Computed values

Q: What does HSEsol give for NaK5P2 (P3m1)?
A: The calculated smallest direct gap is 0.896 eV.

Task: estimate the HSE06 result for tetragonal Al2Ba2O5 (No. 123) (P = 20 GPa).
Answer: calculated smallest direct gap 2.609 eV, Hill shear modulus 108.0 GPa, Hill-averaged Young's modulus 278.8 GPa, elastic constant C11 323.9 GPa, elastic constant C12 234.3 GPa and elastic constant C13 130.9 GPa

Q: What does r2SCAN give for monoclinic Ga4In3AlP6Sb2 (No. 6) (remark: doubtful: the gap is so narrow that the bands may be crossed or inverted)?
A: The calculated smallest direct gap is 0.051 eV.

Q: What does r2SCAN give for MgPb3S3Se (Pmmm)?
A: The calculated smallest direct gap is 0.413 eV.

Q: What does HSE06 give for alpha-SnSe (Pnma) (+1.2% shear strain between [100] and [010])?
A: The calculated smallest direct gap is 1.410 eV and the median of the energy distribution of optical transitions is 3.446 eV.
When unstrained SnSe (Pnma) is measured, the smallest direct gap is 1.3 eV.

Task: estimate the GW (G0W0@r2SCAN) result for C9H5N (P-1).
Answer: calculated smallest direct gap 5.296 eV

Task: estimate the WC result for rhombohedral InB6As7 (No. 146).
Answer: calculated smallest direct gap 2.045 eV

Q: What does HSE06 give for triclinic ScGaMgSe2STe (No. 1) (constrained to the MgGaAlSe2STe lattice)?
A: The calculated smallest direct gap is 2.758 eV and the hole effective mass m_h* harmonically averaged over directions is 1.260 m₀.

Task: estimate the HSE06@PBE result for trigonal Se (No. 154).
Answer: calculated smallest direct gap 1.692 eV
Measurements on it find a smallest direct gap of 1.95 eV (at an unstated temperature).

Task: estimate the HSE06+D3 result for triclinic H3Se2 (No. 1) (P = 2 GPa).
Answer: calculated smallest direct gap 3.715 eV

Task: estimate the HSE06 result for IrAlF6 (R-3).
Answer: calculated smallest direct gap 4.502 eV

Q: What does HSE06 give for orthorhombic PdCs2F3Br (No. 38) (-1.5% (001) biaxial strain)?
A: The calculated smallest direct gap is 3.429 eV, the strain-induced change in total energy is 1.551 meV/atom and the half-trace of the in-plane stress tensor (compression negative) is -0.534 GPa.

Task: estimate the HSE06 result for tetragonal Pb4CdS5 (No. 139).
Answer: calculated smallest direct gap 1.389 eV and hole effective mass m_h* harmonically averaged over directions 0.246 m₀

Task: estimate the HSE06 result for monoclinic Al2GaP3 (No. 9) (-1% uniaxial deformation along [100]).
Answer: calculated smallest direct gap 2.621 eV, hole effective mass m_h* harmonically averaged over directions 0.329 m₀, strain-induced change in total energy 0.932 meV/atom and applied uniaxial stress (σ > 0 for tension) -1.379 GPa

Q: What does GW (G0W0@PBE) give for cubic Rb2SiF6 (No. 225)?
A: The calculated smallest direct gap is 11.45 eV.

Task: estimate the r2SCAN result for PbCd2SSe2 (P3m1).
Answer: calculated smallest direct gap 1.317 eV

Q: What does HSE06+D3(BJ) give for triclinic C18H10Cl2O2S2 (No. 2) (P = 4.5 GPa)?
A: The calculated smallest direct gap is 1.816 eV.
Measurements on C18H10Cl2O2S2 (P-1) at ambient pressure find an optical gap of 2.08 eV (295 K, optical spectroscopy).

Task: estimate the HSE06+D3 result for orthorhombic N2O (No. 62) (sheared by +3.38% between the [001] and [100] axes).
Answer: calculated smallest direct gap 7.720 eV, strain-induced change in total energy 0.241 meV/atom and shear stress 0.120 GPa

Task: estimate the PBE0 result for SeO2 (Pmc21) (-1.5% biaxial strain in the (100) plane).
Answer: calculated smallest direct gap 6.191 eV and median of the energy distribution of optical transitions 9.611 eV

Task: estimate the DD-RSH-CAM result for trigonal Mo2ZrO8 (No. 164) (+2% uniaxial deformation along [11-20]) (remark: doubtful: the cells may differ in a second way, such as a distortion that only some of them made, so their differences needn't come from the stated change).
Answer: calculated smallest direct gap 5.540 eV

Task: estimate the HSE06 result for monoclinic PbAgNaSe2 (No. 13).
Answer: calculated smallest direct gap 2.452 eV

Q: What does HSE06 give for monoclinic Pb2S3 (No. 14) (P = 2 GPa)?
A: The calculated smallest direct gap is 2.007 eV.

Q: What does WC give for In2GaAlN4 (Amm2) (+1% uniaxial strain along [100], other dimensions held)?
A: The calculated smallest direct gap is 0.579 eV.

Q: What does HSE06 give for monoclinic CdZnMg4S6 (No. 5)?
A: The calculated smallest direct gap is 2.360 eV and the median of the energy distribution of optical transitions is 7.259 eV.